DFT results

Formula, Symmetry, System, Functional, Remark, Result, experiment
C1 N3 Ta1 Zr3, Pmm2, on the lattice of HfZr3CN3, HSE06 hybrid DFT, -, calculated E_g 0.00 eV, -
lithium peroxide (LiO), C2/m, -, DFT (PBEsol), -, unit-cell edge length a 5.641 Å; unit-cell edge length b 3.493 Å; unit-cell parameter c 3.889 Å; calculated density 2.158 g/cc; mean distance to the closest neighbouring atom 1.732 Å; lattice angle β of the conventional cell 112.9 degrees, LiO (P63/mmc): density = 2.3 g/cm³
ordered In₀.₂₅Ga₀.₂₅Al₀.₅N, C2/m, at 5 GPa, HSE06 hybrid DFT, -, calculated E_g 3.52 eV, -
Al1 Ga2 Sb3, C222₁, -, DFT-LDA, -, average volume per atom 28.0 Å³ per atom, -
Mo1 Si1 Ta2, Ama2, -, HSEsol, "doubtful: the average over energy may be far from the value at the Fermi level itself, and can even change the other way", electronic density of states near the Fermi level (within about 0.2 eV) 0.311 states/eV per atom, -
HP1-silicon disulfide, -, at 4 GPa, HSE06+D3, -, average volume per atom 20.1 Å³ per atom, SiS2 (I-42d) at ambient pressure: volume = 21.34 Å³/atom (diffraction)
Ag1 Al1 Ta1, Imma, -, rev-vdW-DF2, -, electronic density of states near the Fermi level (within about 0.2 eV) 0.516 states/eV per atom, -
LaHS2, P21/m, "-3% uniaxial strain along [100], other dimensions held", HISS, -, lowest zone-center optical phonon frequency (negative if imaginary) 70.23 cm^-1, -